Simulation summary

With r2SCAN+rVV10, we obtain for CsHgPuS3 (Cmcm, #63) an effective DOS Nv (T = 300 K) of 9e+19 per cm³, an energy separation to the next valence band of the same spin of 0.00 eV and an absolute energy difference between the majority- and minority-spin VBMs of 1.64 eV. Calculations on C10H7FN2O2 (P2_1, #4) with r2SCAN + spin-orbit coupling yield an energy separation of the spin-split valence bands of 0.00 meV and a spin-orbit-induced spin splitting in the conduction band of 0.00 meV. With HSE06, we obtain for CoTi(SO4)3 (Cc) a maximum absolute site-projected moment within Co spheres of 2.66 μB. Calculations on Ba3Gd3NaO20Si6 (Ama2, #40) with r2SCAN shifted to the HSE06 gap yield a RI (long-wavelength limit) of 1.68, a high-frequency relative permittivity of 2.83, a n(589 nm) of 1.70, a birefringence in the long-wavelength limit of 0.010, a birefringence Δn at 589 nm of 0.010 and an Abbe number Vd of 64. With r2SCAN, we obtain for B4TaTi (P6/mmm, #191) (remark: metallic, and in good metals electrons carry most of the heat) an electronic part of the thermal conductivity at 300 K derived from the electrical resistivity via the W–F law of 130 W/(m·K), a K/μ of 1.14, a longitudinal sound velocity of 8.53 km/s, a shear-wave speed cs of 5.42 km/s, a mean sound velocity vm of 5.96 km/s, a Debye temperature θD of 860 K and a κph,min of 2.5 W/(m·K). Calculations on AuYZn (P-62m, #189) with r2SCAN yield an Y 4d electron count per atom (filled states) of 2.4, a DOS-weighted average of E − EF over occupied Y 4d states of -2.45 eV, an Au 5d electron count per atom (filled states) of 9.6, a DOS-weighted average of E − EF over occupied Au 5d states of -5.24 eV, a Zn 3d electron count per atom (filled states) of 10 and a DOS-weighted average of E − EF over occupied Zn 3d states of -7.33 eV. With r2SCAN, we obtain for MgPt3Zn2 (P4/mmm, #123) a real permittivity ε′ at 633 nm of -7.0 and an ε″(633 nm) of 16. With r2SCAN+U, we obtain for double perovskite FeLaNaO6W a C11 of 209 GPa, a C12 of 97.0 GPa, a C13 of 97.7 GPa, a C22 of 183 GPa, a C23 of 92.4 GPa and a C33 of 221 GPa. With r2SCAN+U, we obtain for Fe2Ge3O8 (C2/m, #12) an effective electron mass in the b direction of 0.33 m0, a conduction-band effective mass at 6° from the c axis of 0.34 m0 and an electron effective mass at 6° from the normal to the bc plane of 0.41 m0. With r2SCAN+rVV10, we obtain for Cl12Cs4GeSb2 (R-3m, #166) a mean net atomic charge of Cs from Bader analysis of 0.89 e, a mean net atomic charge of Ge from Bader analysis of 1.19 e, a mean net atomic charge of Sb from Bader analysis of 1.66 e and a mean net atomic charge of Cl from Bader analysis of -0.67 e. Calculations on GdKO2 (P6_3/mmc, #194) with r2SCAN yield a calculated electronic band gap of 4.28 eV. With r2SCAN, we obtain for VAuGa (P4/nmm) an abs(m_spin) on V (SOC) of 1.38 μB. Calculations on the 189Os Mössbauer resonance in F6MgOs (R-3, #148) with r2SCAN yield an Os IS (vs. 189Ir source) of 1.66 mm/s. With r2SCAN+rVV10, we obtain for RnF4 (radon tetrafluoride) (P2_1/c, #14) an E(VB) − E(VB−1) of 0.75 eV. With HSE06, we obtain for C3HfTi2 (Immm, #71) a calculated electronic band gap of 0.00 eV. Calculations on ZrCuSiAs-type LaZnAsO (P4/nmm) with HSE06 yield a calculated minimum direct band gap of 1.31 eV, a bandgap calculated with spin–orbit coupling (SOC) of 1.19 eV and a calculated minimum direct band gap with spin-orbit coupling of 1.19 eV. In experiments on LaZnAsO (P4/nmm), the band gap is 1.5 eV (tetragonal ZrCuSiAs-type, quoted from earlier work) and the optical gap is 1.5 eV (direct allowed; weak absorption tail below 3 eV, assigned with bulk data and calculations, optical absorption).